| formula | space group | case | functional | remark | result | experiment |
|---|---|---|---|---|---|---|
| Pd3Au3Ag | P63/m | (10-10) surface, 12.9 Å film | r²SCAN+SOC | - | E_vac − E_F 5.02 eV | - |
| Na₃GaI₄ | I4/mmm, tetragonal | - | PBEsol | - | lowest Γ-point phonon frequency excluding acoustic modes (imaginary reported as negative) 30.78 1/cm | - |
| VFe2S4 | Pm | - | r2SCAN | - | average distance d_avg from V to the 8 nearest atoms 2.477 Å; average distance d_avg from Fe to the 8 nearest atoms 2.411 Å | - |
| ScIn₂AlN₄ | Amm2, orthorhombic | scandium-site titanium (Ti_Sc), 1 in 4 | r2SCAN | - | length of lattice vector a 3.389 Å; lattice parameter b 6.819 Å; c 9.558 Å; mean dopant-site bond length (CN = 4) 1.940 Å; change in average atomic volume -0.523 % | - |
| RbLiZnO₂ | C2/m, monoclinic | (100) surface, 14.3 Å film | BEEF-vdW | - | electron affinity (EA) 1.94 eV | - |
| Ti₃Pt₂NiSi₃ | Imm2, orthorhombic | - | BEEF-vdW | doubtful: it includes the strain energy of another functional's geometry | E_form -0.78 eV/atom | - |
| YbMn2Ge2 | I4/mmm | - | PBEsol | - | V/N 16.1 Å3/atom | volume 17.89 Å³/atom (diffraction) |
| Mg3Au2In | Pmc21 | (110) surface, 4.0 Å film | TM | - | E_vac − E_F 3.79 eV | - |